α-Bi2SeO5 (#39) was studied in r²SCAN+D3(BJ), where its a-axis lattice constant equals 11.33 angstrom, its b-axis length equals 16.28 angstrom, its unit cell dimension c equals 5.482 angstrom, its density equals 7.579 g cm⁻³, its average nearest-neighbour interatomic distance equals 1.935 angstrom and its distance from oxygen to the closest atom in its first coordination shell equals 1.701 angstrom. Measurements on Bi2SeO5 (Aem2) find a = 11.425, b = 16.244, c = 5.487 Å (293 K, diffraction, on the paper's own axes).
gamma-TiH (#131) (-1.2% biaxial strain in the (001) plane) was studied in DFT-r2SCAN, where its a-axis lattice constant equals 2.914 angstrom, its unit cell dimension c equals 4.613 angstrom, its density equals 4.143 g cm⁻³, its average nearest-neighbour interatomic distance equals 1.858 angstrom, its distance from titanium to the closest atom in its first coordination shell equals 1.858 angstrom and its longest Ti–neighbour distance in the first coordination sphere equals 1.858 angstrom.
An ultrathin sheet of CdSnBr6 was studied in PBE+D3(BJ) (remark: doubtful), where its hole eff. mass (directional harmonic avg.) equals 1.423 m₀.
Within DFT-PBEsol, SnSi2O6 (#21) (-0.8% biaxial strain in the (001) plane) is found to have a computed VBM–CBM gap of 3.26 eV.
Within PET-OMat-S (machine-learned potential), MgNiO2 (#166) (remark: without LO-TO splitting) is found to have a maximum zone-center phonon frequency (no LO-TO splitting) of 542 cm^-1.
Within DFT (LDA), Ru3Co (#25) (on the lattice of Ru3Pt) is found to have a N(E) within ~0.2 eV of E_F of 1.207 states/eV per atom, an average electron speed at the Fermi level of 3.227 10⁵ m/s, a spin polarization near the Fermi level of 3.37 % and a largest atomic spin magnetic moment of 0.383 μB.
Within DFT-PBE, ZrTi2MoSi8 (#21) (-3.6% uniaxial strain along [001], other dimensions held) is found to have a N(E) within ~0.4 eV of E_F of 0.351 states/eV per atom, a strain energy per atom of 22.26 meV per atom and a uniaxial stress (tension positive) of -13.56 GPa.
Within DFT-PBEsol, YInGaSb3 (#12) is found to have a ΔE_f of -0.26 eV atom⁻¹.
CaCd2ZnO4 (#156) was studied in SevenNet-l3i5 (machine-learned potential), where its volume per atom equals 16.1 Å³/atom.
Cs3Mn2VO8 (#164) was studied in DFT-r2SCAN, where its net magnetic moment μ equals 0.43 μB/atom.
Within DFT-r2SCAN, Nb2W3C2N3 (#187) (-1% biaxial strain in the (0001) plane) is found to have an a-axis lattice constant of 2.903 angstrom, a unit cell dimension c of 14.38 angstrom, a density of 12.72 g cm⁻³, an average nearest-neighbour interatomic distance of 2.174 angstrom, a distance from nitrogen to the closest atom in its first coordination shell of 2.172 angstrom and a longest N–neighbour distance in the first coordination sphere of 2.231 angstrom.
Within DFT-PBE, Nb2CoAlS2 (#6) is found to have a ΔE_f of -0.64 eV atom⁻¹.
Within DFT-PBE, Pb2ZrTiO6 (#25) (+2.4% biaxial strain in the (010) plane) is found to have a volume per atom of 14.8 Å³/atom.
HfTa3C4 (#47) was studied in DFT (LDA) (remark: doubtful: the k-mesh, or the interpolation on it, may be too coarse), where its density of states at the Fermi level equals 0.349 states/eV per atom.
Within LDA+U, La2FeBiO6 (#148) (remark: not the ground state) is found to have a largest atomic spin magnetic moment of 4.292 μB.
Within DFT-PBE, TiMoCoAu (#99) (-0.8% biaxial strain in the (001) plane) is found to have an a-axis lattice constant of 3.141 angstrom, a unit cell dimension c of 6.050 angstrom, a density of 11.12 g cm⁻³, an average nearest-neighbour interatomic distance of 2.619 angstrom, a distance from gold to the closest atom in its first coordination shell of 2.733 angstrom and a longest Au–neighbour distance in the first coordination sphere of 3.223 angstrom.
K (Im-3m) was studied in DFT-PBEsol, where its N(E) within ~0.2 eV of E_F equals 0.749 states/eV per atom, its average electron speed at the Fermi level equals 8.131 10⁵ m/s, its modulus of rigidity (Hill average) equals 1.32 GPa, its modulus of elasticity (Hill average) equals 3.54 GPa, its C11 equals 4.30 GPa and its C12 equals 3.58 GPa. As measured, K (Im-3m) has a shear modulus of 1.3 GPa (bcc), a Young's modulus of 3.6 GPa (bcc), a C11 of 3.7 GPa (300 K) and a C12 of 3.18 GPa (bcc, single crystal).
ordered Sn0.5Ge2.5N4 (#166) was studied in DFT (LDA), where its a-axis lattice constant equals 5.867 angstrom, its unit cell dimension c equals 14.49 angstrom, its density equals 6.848 g cm⁻³, its average nearest-neighbour interatomic distance equals 1.932 angstrom, its distance from tin to the closest atom in its first coordination shell equals 2.089 angstrom and its longest Sn–neighbour distance in the first coordination sphere equals 2.089 angstrom.
bronze-phase TiO2 (+1.2% biaxial strain in the (010) plane) was studied in DFT-PBEsol, where its strain energy per atom equals 3.206 meV per atom and its mean in-plane normal stress in the tension-positive convention equals 3.776 GPa.
Ti2V2GeSi (#99) was studied in DFT-r2SCAN, where its N(E) within ~0.2 eV of E_F equals 0.536 states/eV per atom.
Within LAK, ordered Zr0.5Ti0.5N (#123) (-2.4% biaxial strain in the (001) plane) is found to have a N(E) within ~0.2 eV of E_F of 0.414 states/eV per atom, an average electron speed at the Fermi level of 7.307 10⁵ m/s, a strain energy per atom of 27.87 meV per atom and a mean in-plane normal stress in the tension-positive convention of -17.29 GPa.
Within GFN1-xTB (tight binding), Nb7V (#10) (+1.6% uniaxial strain along [010]) is found to have a strain energy per atom of 2.038 meV per atom and a uniaxial stress (tension positive) of 1.879 GPa.
Within PET-OMat-S (machine-learned potential), La2PtSi6 (#38) is found to have a ΔE_f of -0.53 eV atom⁻¹.
AuInSSe (#160) was studied in PBE+D3, where its N(E) within ~0.2 eV of E_F equals 0.491 states/eV per atom and its average electron speed at the Fermi level equals 5.235 10⁵ m/s.